DFT results

In experiments on CuInTe2 (I-42d), the band gap is 1.06 eV.
Task: estimate the r²SCAN0 result for CuInTe2 [I-42d] (r2SCAN+rVV10 optimized structure).
Answer: calculated bandgap 1.85 eV

Task: estimate the HSE result for CaV2O6 [C2/m] (remark: it relaxed far from the starting structure).
Answer: calculated bandgap 4.59 eV

Q: What does r²SCANh give for ZnB12O14(OH)10 [P21/c] (r2SCAN+rVV10 optimized structure)?
A: The calculated bandgap is 7.52 eV.

Task: estimate the r²SCANh result for tremolite (Ca2Mg5Si8O22(OH)2).
Answer: calculated bandgap 6.73 eV

As measured, Bi2S3 (Pnma) has a band gap of 1.3 eV (orthorhombic).
Task: estimate the r²SCAN0 result for bismuthinite (Bi2S3) [Pnma] (r2SCAN+rVV10 optimized structure).
Answer: calculated bandgap 2.76 eV

In experiments on AgBr (Fm-3m), the band gap is 2.7 eV (rock-salt).
Task: estimate the rev-vdW-DF2 result for bromargyrite (AgBr).
Answer: calculated bandgap 0.57 eV

When TlTaS3 (Pnma) is measured, the optical gap is 0.78 eV (at an unstated temperature).
Task: estimate the DD-r²SCANH with spin-orbit coupling result for TlTaS3 [Pnma] (based on the r2SCAN crystal structure).
Answer: calculated bandgap 1.22 eV

Task: estimate the r²SCANh result for half-Heusler HfPdSn.
Answer: calculated bandgap 0.80 eV